DFT results

Co8NbTa2Ti in R3m, No. 160 ([0001] axis strained uniaxially by -1.6%) was studied in GGA-PBEsol, where its lattice parameter a equals 4.701 Å, its lattice parameter c equals 22.57 Å, its calculated density equals 11.23 g cm⁻³, its avg. NN distance rNN equals 2.436 Å, its shortest Co nearest-neighbour distance equals 2.313 Å and its longest Co bond length in the first coordination shell equals 2.379 Å. Within PET-MAD-S 1.6 (machine-learned potential), ZnGePSb in Pmm2, No. 25 is found to have a lowest zone-center optical phonon frequency (negative if imaginary) of 74.42 cm^-1. Al3Ga3Sb5P in P3m1, No. 156 was studied in GGA-PBEsol, where its volume equals 28 Å³/atom. Within Stillinger-Weber (force field), zinc blende gallium mononitride is found to have a vt (polycrystal) of 4.177 km/s and a Debye temperature ΘD from the average sound velocity of 614.2 K. Experiment gives GaN (P63mc) a transverse speed of sound of 4.44 km/s (from the single-crystal elastic constants). Experiment gives GaN (wurtzite, P63mc) a Debye temperature of 600 K. GeScSbSe4 in I-4m2, No. 119 was studied in GGA-PBEsol, where its volume equals 24 Å³/atom. Within r²SCAN, K2V5O10 in P1 is found to have a max. atomic spin moment ms of 1.650 Bohr magnetons. A nanosheet of Sn2TiS4Se2 was studied in PW91 (remark: doubtful: it includes the strain energy of another functional's geometry), where its E_form equals -0.6 eV per atom. Ni2CoMo2 in I4mm, No. 107 was studied in MACE-MPA-0 (machine-learned potential), where its lowest zone-center optical phonon frequency (negative if imaginary) equals 72.40 cm^-1.